{"formula": "RbFeF4", "sg": "P4/mmm", "xc": "r²SCAN", "shear modulus of elasticity [GPa]": 16, "E-modulus [GPa]": 45}
{"formula": "cobalt(III) oxyhydroxide (CoO(OH))", "sg": "Pmn2_1, No. 31", "xc": "r2SCAN+rVV10", "formation energy [eV/atom]": -1.29}
{"formula": "Mg2As2O5", "sg": "C2/c", "xc": "GGA-PBE", "calculated density [g/cm^3]": 2.90, "atomization energy per atom [eV/atom]": 4.60}
{"formula": "K2LiCrF6", "sg": "P4/mmm, No. 123", "xc": "r2SCAN+U", "calculated density [g/cm^3]": 3.26, "E_hull (compound itself excluded from the hull) [meV per atom]": 58}
{"formula": "Li2CaMgN2", "sg": "P21/m", "xc": "r²SCAN", "calculated density [g/cm^3]": 2.41, "E_hull (compound itself excluded from the hull) [meV per atom]": 37, "atomization energy per atom [eV/atom]": 3.50}
{"formula": "Lu2AgF7", "sg": "C2/m", "xc": "HSE", "calculated electronic band gap [eV]": 5.40}
{"formula": "Mg3Pd2Bi", "sg": "P4/mmm, No. 123", "xc": "r²SCAN", "central 80% width of the occupied Pd d PDOS [eV]": 2.16}
{"formula": "cadmium aluminum selenide (CdAl2Se4)", "sg": "Pmm2, No. 25", "xc": "HSE", "calculated electronic band gap [eV]": 1.83, "experimental value": "CdAl2Se4 (I-4): band gap 3.08 eV (13 K, optical energy gap)"}
{"formula": "Tl2HgO2", "sg": "C2/m, No. 12", "xc": "r2SCAN+rVV10", "magnetic moment per atom [μB per atom]": 0.00}
{"formula": "FeCu", "sg": "P4/mmm, No. 123", "xc": "r²SCAN", "calculated electronic band gap [eV]": 0.00}
{"formula": "ThMn2P2", "sg": "I4/mmm", "xc": "r²SCAN", "V/N [Å^3/atom]": 17.1}
{"formula": "Mn12F23", "sg": "Pmm2, No. 25", "xc": "r2SCAN+U+rVV10", "calculated density [g/cm^3]": 3.93, "E_hull (compound itself excluded from the hull) [meV per atom]": 48}
{"formula": "Ca4VO5", "sg": "R-3m", "xc": "r2SCAN+U+rVV10", "calculated electronic band gap [eV]": 1.69}
{"formula": "La3Pd3SnP2", "sg": "P6_3/mmc, No. 194", "xc": "r²SCAN", "V/N [Å^3/atom]": 22.9}
{"formula": "OsSbTe", "sg": "P2_1/c, No. 14", "xc": "r²SCAN", "calculated electronic band gap [eV]": 1.11}
{"formula": "Zr2N2S", "sg": "P6_3/mmc, No. 194", "xc": "GGA-PBE", "bulk modulus B [GPa]": 160}